DFT results

Compound; Symmetry; System; Method; Remark; Result; experimental value
CoFe; Cmmm; neutral Fe-on-Co antisite, 32-atom cell; PBEsol; -; "mean radial displacement of the defect's first coordination shell (positive outward) -0.001 Å; maximum host-atom displacement 0.015 Å"; -
CuPt-ordered InAlP2; R3m; (11-20) surface, 8.0 Å film; PBEsol; -; ionization potential (IP) 5.56 eV; -
Pb5S4Se; R-3m; -; PBE; doubtful: the gap is so narrow that the bands may be inverted; me* 0.12 m_e; -
NaCl-type NaH; -; (001) facet, 7.2 Å thick layer; PBEsol; -; "vertical distance between the film's topmost and bottommost nuclei 4.806 Å; min. internuclear distance 2.385 Å"; -
rock-salt LuSe; -; (110) facet, 7.8 Å thick layer; PBEsol; -; work function 3.32 eV; -
Al3Cu; Pm-3m; -; EAM (force field); -; "arithmetic mean of the Voigt and Reuss shear moduli 75.33 GPa; Young's modulus E in the Hill approximation 198.9 GPa; enthalpy of mixing ΔH_mix with respect to pure Fm-3m aluminum and Fm-3m copper -120.1 meV per atom; Poisson's ratio (Voigt–Reuss–Hill average) 0.320; longitudinal sound velocity vl (polycrystalline) 8.071 km s⁻¹; polycrystalline transverse sound velocity 4.150 km s⁻¹"; -
hexagonal WMoTe4; P-6m2; Sb substitutional on Te (SbTe) (next to 3 W), on 1 of 16 sublattice sites; rev-vdW-DF2; doubtful; c lattice constant 13.99 Å; -
pilsenite (Bi4Te3); -; -; PBE; -; volume 36.0 Å^3/atom; volume 34.22 Å³/atom (diffraction)
CdI2-type FeCl2; -; -; LDA (VWN); -; "density of states within about 0.2 eV of the Fermi energy 0.833 states/eV per atom; mean carrier speed at the Fermi energy 1.370 10⁵ m/s; spin polarization ratio near the Fermi energy -100 %; maximum local spin moment 3.492 μ_B"; FeCl2 (hexagonal, R-3m): ordered moment 4.4 μB (for Fe, neutron diffraction)
InAlN2; P3m1; (11-20) surface, 9.8 Å film; TPSS; doubtful: it includes the strain energy of another functional's geometry; E_surf 1.34 J m⁻²; -
trigonal Ti3S5Se; P3m1; Cl substitutional on S (ClS) (site 2 of 5), on 1 of 20 sublattice sites; LDA; -; density of states within about 0.4 eV of the Fermi energy 0.301 states/eV per atom; -
chalcopyrite ZnSnAs2; I-42d; (110) facet, 4.1 Å thick layer; HSE06; -; calculated minimum direct energy gap 1.890 eV; bulk ZnSnAs2 (I-42d): band gap 0.7 eV